Measurements on WB2 (P6/mmm) find a volume of 8.03 Å³/atom (diffraction). Within GGA-PBEsol, tungsten diboride (WB2) (space group Cmcm) is found to have a V/N of 9.3 Å³ per atom.

CrRh2Ru2 (space group I4/mmm) was studied in r²SCAN, where its V/N equals 13.5 Å³ per atom.

Mn2HfTe4 (space group P2/m) was studied in r2SCAN+rVV10, where its V/N equals 26.9 Å³ per atom.

AlGa2Rh5V2 (space group R-3m) was studied in r²SCAN, where its V/N equals 13.7 Å³ per atom.

Within r2SCAN+U, Cu2TiO5 (space group Cmcm) is found to have a V/N of 10.9 Å³ per atom.

LaO6V3 (space group C2221) was studied in r2SCAN+U, where its V/N equals 11.5 Å³ per atom.

ReTa (space group Pm-3m) was studied in r²SCAN, where its V/N equals 16.2 Å³ per atom.

Within r²SCAN, AgCa3CoFe3O12 (space group R3) is found to have a V/N of 10.3 Å³ per atom.

manganese(I) fluoride (MnF) (space group P-4m2) was studied in r2SCAN+U+rVV10, where its V/N equals 16.0 Å³ per atom.

Within r2SCAN+rVV10, MoNO7Se (space group P1) is found to have a V/N of 14.7 Å³ per atom.

Ni3O4Zn (space group I4/mmm) was studied in r2SCAN+U, where its V/N equals 9.3 Å³ per atom.

LaMgN3Ti (space group Pna21) was studied in r²SCAN, where its V/N equals 14.9 Å³ per atom.

Re2Ru3Os2Ir5 (space group Pm) was studied in r²SCAN, where its V/N equals 14.0 Å³ per atom.

N2PSScTh2 (space group R3m) was studied in r²SCAN, where its V/N equals 19.6 Å³ per atom.

TiFeSb4 (space group P4/nbm) was studied in r²SCAN, where its V/N equals 21.4 Å³ per atom.

Within r²SCAN, La2NiSrTe5 (space group P1) is found to have a V/N of 31.4 Å³ per atom.

Within r2SCAN+rVV10, BF6P (space group P212121) is found to have a V/N of 14.1 Å³ per atom.

MgHfPt2Sb2 (space group P-4m2) was studied in r2SCAN+rVV10, where its V/N equals 21.0 Å³ per atom.

As5CuSn3 (space group P1) was studied in r2SCAN+rVV10, where its V/N equals 25.7 Å³ per atom.

Within r²SCAN, Fe2Ga2Ge3 (space group P-4m2) is found to have a V/N of 17.9 Å³ per atom.

CuPtMo2S6 (space group P2/m) was studied in r2SCAN+rVV10, where its V/N equals 18.4 Å³ per atom.

Within r2SCAN+rVV10, Co2FeRuS5 (space group I-4m2) is found to have a V/N of 15.8 Å³ per atom.

As4PaThY (space group I212121) was studied in r2SCAN+rVV10, where its V/N equals 23.3 Å³ per atom.

Within r²SCAN, BiO4Os (space group Cmcm) is found to have a V/N of 13.2 Å³ per atom.